Simulation summary

MgTi₂CdC (magnesium titanium cadmium carbide) in P3m1, #156 / PBEsol / ρ_el-ph (T = 300 K, lowest-resistivity direction) 11.83 micro-ohm cm / ratio of the largest to the smallest principal resistivity 3.27 / phonon contribution to the electrical resistivity at 77 K (Ziman formula) 1.88 micro-ohm cm / relative temperature coefficient of the electron-phonon resistivity, d(ln ρ)/dT, at 300 K 0.40 % per K / Drude scattering time τ at 300 K 19.1 fs / plasma frequency (PBEsol) 4.07 eV
YAlC (yttrium aluminum carbide) in Cmcm, #63 / r2SCAN+rVV10, from the optical spectrum / free-carrier plasma frequency ω_p 2.76 eV
potassium scandium molybdate (KScMo₂O₈) in P3̄m1, #164 / r2SCAN / E_f -2.58 eV atom⁻¹
intermetallic MgPdPt in Cmmm, #65 / r2SCAN / mean atomic volume 15.3 A^3/atom
intermetallic LaNiBe₄ in P6̄m2, #187 / r2SCAN+rVV10 / mass density 4.92 g/cm³ / decomposition energy ΔE_d (compound minus competing phases) 213 meV/atom / cohesion energy 4.13 eV atom⁻¹ / Fermi-level density of states 0.50 per eV per atom
RuSb₂Te in P2₁/c, #14 / r2SCAN+rVV10 / mass density 7.80 g/cm³ / decomposition energy ΔE_d (compound minus competing phases) -31 meV/atom / cohesion energy 4.01 eV atom⁻¹
selenium monochloride (Se₂Cl₂) in P2₁/c, #14 / r2SCAN+D4 / mean atomic volume 29.7 A^3/atom; vs experiment: volume = 29.72 Å³/atom (diffraction)
AgBr₄ (silver bromide) in R3̄m, #166 / vdW-DF3-opt2 / E_f -0.10 eV atom⁻¹
CoScB₂O₆ in R3̄, #148, start: r²SCAN / G₀W₀@r2SCAN / minimum direct G0W0 band gap (r2SCAN starting point) 3.57 eV / energy difference between the lowest direct and fundamental quasiparticle gaps (G₀W₀, r²SCAN starting point) 0.12 eV
Hf(CN2)2 in I4/mmm / r2SCAN / mass density 5.61 g/cm³ / cohesion energy 6.23 eV atom⁻¹
ordered In₀.₅Al₀.₅Te in Pmn2₁, #31 / r2SCAN+rVV10 / mean atomic volume 30.3 A^3/atom
Pb2IBr2Cl in Pmc21 / r2SCAN+rVV10 / mass density 6.76 g/cm³ / decomposition energy ΔE_d (compound minus competing phases) 12 meV/atom / cohesion energy 3.06 eV atom⁻¹